{"formula": "spinel LiTi2O4", "sg": "Fd-3m", "xc": "DFT (PBEsol)", "volume [Å³ per atom]": 10.4, "measured": "volume 10.55 Å³/atom (diffraction)"}
{"formula": "monoclinic ordered GaAs0.625Sb0.375", "sg": "Cm, No. 8", "case": "+1% uniaxial strain along [001]", "xc": "PET-OMAD-S (machine-learned potential)", "volume [Å³ per atom]": 24.9}
{"formula": "TlCu4S3", "sg": "P4/mmm", "xc": "DFT (PBEsol)", "volume [Å³ per atom]": 16.7}
{"formula": "cubic SnZrBa2O6", "sg": "Fm-3m, No. 225", "xc": "PET-OMat-S (machine-learned potential)", "volume [Å³ per atom]": 14.9}
{"formula": "Ti", "sg": "P6/mmm", "case": "+1% uniaxial strain along [11-20], other dimensions held", "xc": "PET-OMAD-S (machine-learned potential)", "energy relative to the unstrained cell [meV/atom]": 0.940, "uniaxial stress, positive in tension [GPa]": 1.867}
{"formula": "trigonal ordered Mg0.5Zn0.5O", "sg": "P-3m1, No. 164", "case": "-1.2% uniaxial strain along [11-20]", "xc": "DFT (PBEsol)", "mean electron mass [electron masses]": 0.30}
{"formula": "hexagonal Al2In2Pt4Eu", "sg": "P6_3/mmc, No. 194", "xc": "PBE+U", "volume [Å³ per atom]": 20.1}
{"formula": "hexagonal La8Te", "sg": "P-62m, No. 189", "xc": "DFT (PBEsol)", "density of states within about 0.2 eV of the Fermi level [states/eV per atom]": 1.493}
{"formula": "trigonal ReMo2ZrS8", "sg": "P3m1, No. 156", "xc": "DFT (LDA)", "remark": "doubtful: it includes the strain energy of another functional's geometry", "energy of formation [eV per atom]": -0.98}
{"formula": "TiPtNi2Si8", "sg": "Cmmm", "xc": "DFT (PBEsol)", "volume [Å³ per atom]": 14.5}
{"formula": "monoclinic Ta2I", "sg": "C2/m, No. 12", "xc": "DFT (LDA)", "calculated band gap [eV]": 0.00}
{"formula": "GeSnS2Se2", "case": "2D sheet", "xc": "DFT (r2SCAN)", "energy of formation [eV per atom]": -0.28}
{"formula": "trigonal ordered Cd0.5Hg0.5Te", "sg": "P3m1, No. 156", "case": "+1% biaxial strain in the (0001) plane", "xc": "PET-OMat-S+D3(BJ) (machine-learned potential)", "volume [Å³ per atom]": 35.4}
{"formula": "CaCdCl4", "case": "sheet", "xc": "revPBE+D3", "ionization potential [eV]": 8.13}
{"formula": "ScTaCd2As2", "sg": "F222", "xc": "PBE+SOC", "density of states within about 0.2 eV of the Fermi level [states/eV per atom]": 0.770}
{"formula": "LiTl2Bi3Se6", "sg": "C2/m", "case": "-0.75% biaxial strain in the (010) plane", "xc": "PET-OMat-S (machine-learned potential)", "volume [Å³ per atom]": 28.6}